First-principles data

Cu3Mg(OH)6Cl2 in P-3m1
functional: PBE+D3
longitudinal sound speed: 4.97 km s⁻¹
vT: 2.82 km s⁻¹
Debye temperature: 419 K

hexagonal caesium manganese bromide in P6_3/mmc
functional: B3LYP
spin magnetic moment μS on the manganese atom: 4.54 μ_B
experiment: ordered moment 3.3 μB (for Mn, neutron diffraction)

TiCl4 in P21/c
functional: rVV10
mean atomic volume: 28 Å^3/atom
experiment: volume 29.62 Å³/atom (150 K, diffraction)

tetragonal Mo5Si3 in I4/mcm
functional: GGA-PBE
total magnetic moment per atom: 0.0 Bohr magnetons per atom

C15 LaIr2
functional: vdW-DF-cx
mean atomic volume: 19 Å^3/atom
experiment: volume 18.92 Å³/atom (diffraction)

monoclinic potassium orthotungstate in C2/m
functional: vdW-DF-cx
enthalpy of formation: -2.3 eV/atom
experiment: formation enthalpy -1580 kJ/mol, or -2.339 eV/atom (monoclinic)

orthorhombic perovskite strontium zirconium trioxide in Pnma
functional: DFT-LDA
theoretical direct band gap: 3.82 eV

cubic lithium hydride in Fm-3m, structure relaxed at the r²SCAN level
functional: QSGW with the vertex
theoretical direct band gap: 5.59 eV

Cr2O3 in R-3c
functional: r2SCAN0
theoretical VBM–CBM gap: 6.1 eV
experiment: band gap 3.5 eV (eskolaite)

hexagonal RbSc(SeO3)2 in P6_3mc, structure relaxed at the r²SCAN level
functional: LC-ωPBE
theoretical VBM–CBM gap: 11.5 eV
experiment: optical gap 4.9 eV (298 K, UV-vis diffuse reflectance)

corundum-type dititanium trioxide
functional: r²SCAN
bulk modulus B0: 231 GPa
experiment: bulk modulus 207.29 GPa (α-Al2O3 type, 300 K, adiabatic, Hill average of single-crystal constants, ultrasonic pulse)

cubic Ni2NbSn in Fm-3m
functional: rev-vdW-DF2
mean atomic volume: 15 Å^3/atom
experiment: volume 14.58 Å³/atom (diffraction)